Calculated properties

Fe2IrPd [#123], +0.8% isotropic strain within the (001) plane
functional: DFT (PBE)
(001) out-of-plane strain: -0.887 %

ordered SnS0.5Se0.5, isolated sheet, uniaxial strain εyy = +1.6%, y in-plane and ⊥ shortest lattice vector
functional: HSE06@PBE
EA: 3.2 eV

tantalum(IV) carbide (TaC) [#216]
functional: PET-OMat-S (machine-learned potential)
Hill-averaged shear modulus GH: 57.88 GPa
Hill Young's modulus EH: 159.6 GPa
ΔE relative to the B1 phase: 524.5 meV atom⁻¹
observed: TaC (B1, Fm-3m): shear modulus = 220 GPa (300 K); TaC (Fm-3m): Young's modulus = 560 GPa

HfZrTa2O8 [P-4m2]
functional: DFT (PBE)
D_calc: 9.520 g/cc
mean nearest-neighbor separation: 2.064 angstrom
unit-cell edge length a: 3.592 angstrom
lattice parameter c: 10.27 angstrom
average distance from the Ta site to its 4 nearest neighbors: 2.050 angstrom

AlGaO3 [#8]
functional: DFT (PBEsol)
formation enthalpy: -2.4 eV per atom

KLiS [#194]
functional: DFT (PBE)
Hill-averaged shear modulus GH: 19.58 GPa
Hill Young's modulus EH: 47.34 GPa
stiffness matrix element C11: 63.62 GPa
stiffness matrix element C12: 16.78 GPa
stiffness matrix element C13: 12.94 GPa

triiron tetraoxide (Fe3O4) [#216]
functional: PET-OMat-S (machine-learned potential)
mean atomic volume: 11 A^3/atom
observed: volume = 10.56 Å³/atom (diffraction)

rhombohedral GaLaO3 [R-3c], -1.2% biaxial strain in the (0001) plane
functional: r2SCAN meta-GGA
min. optical phonon freq. at Γ (imag. as negative): -41.61 cm^-1